First-principles data

When C2 Hf2 N3 Ti3 (No. 44) (-1% biaxial strain in the (001) plane) is calculated with MACE-MPA-0 (machine-learned potential), the V/N is 11 Å³ per atom.
We ran DFT-LDA on AlPS4 (P-42c) (+2.4% biaxial strain in the (001) plane, other dimensions held) and found that its calculated bandgap energy is 2.4 eV.
We ran WC on Ga3 In1 N4 (No. 221) (remark: doubtful: it includes the strain energy of another functional's geometry) and found that its formation energy per atom is 0.0 eV/atom.
When Al2 Fe1 Rh1 (No. 225) (on the lattice of LiRhAl2) is calculated with GGA-PBEsol, the mean nearest-neighbour distance is 2.599 Å and the ⟨d⟩ from the Fe site to its 8 NNs is 2.599 Å.
We ran GGA-PBEsol on C2 Ta1 V1 (No. 174) and found that its unit cell dimension a is 4.988 Å, its lattice parameter c is 5.829 Å, its ρ is 10.15 g/cm3, its mean nearest-neighbour distance is 2.059 Å, its shortest V nearest-neighbour distance is 2.016 Å and its longest V bond length in the first coordination shell is 2.091 Å.
When As4 Cd2 Ge1 Sn1 (No. 42) is calculated with GGA-PBEsol, the calculated bandgap energy is 0.0 eV.
We ran DFT-LDA on Hg1 Se2 Zn1 (No. 160) and found that its formation energy per atom is -0.4 eV/atom.
We ran DFT-LDA on Li1 O6 Y1 Zr2 (No. 38) and found that its m_e* is 0.55 m₀.
When Hg1 Se1 Te1 Zn1 (No. 160) is calculated with PBE0, the calculated minimum direct band gap is 0.771 eV.
We ran vdW-DF-cx on Mo1 Te4 W1 (No. 187) (-1.6% uniaxial strain along [1-100]) and found that its V/N is 25 Å³ per atom.
We ran DFT-LDA on In2SeS (P63mc) and found that its m_h* (harmonic average over directions) is 0.166 m₀.
We ran LAK on Mo2 Si4 Ti1 Zr1 (No. 25) (-1% uniaxial strain along [001]) and found that its density of electronic states g(E) within roughly 0.2 eV on either side of the Fermi level is 0.493 states/eV per atom.
We ran DFT-LDA on TiRuO4 (P-421m) (+1% biaxial strain in the (100) plane, other dimensions held) and found that its density of electronic states g(E) within roughly 0.4 eV on either side of the Fermi level is 0.497 states/eV per atom, its E_strain is 3.727 meV per atom and its avg. in-plane stress (+ = tension) is 5.549 GPa.
When Mo3 Se8 W1 (No. 25) (-0.75% biaxial strain in the (010) plane) is calculated with GFN1-xTB (tight binding) (remark: doubtful), the m_e* is 0.84 m₀.
We ran EAM (force field) on elemental silver and found that its G_H is 29.86 GPa, its polycrystalline Young's modulus (Hill) is 81.77 GPa, its stiffness matrix element C11 is 124.8 GPa, its stiffness matrix element C12 is 93.83 GPa and its stiffness matrix element C44 is 46.28 GPa. Experiment gives it a shear modulus of 30.3 GPa (fcc), a Young's modulus of 80 GPa (fcc), a C11 of 120 GPa (fcc, single crystal, 298 K), a C12 of 92 GPa (cubic, 298 K) and a C44 of 46.1 GPa.
We ran GGA-PBEsol on Ba1 O2 P1 Ta1 (No. 123) and found that its K_0 is 142 GPa.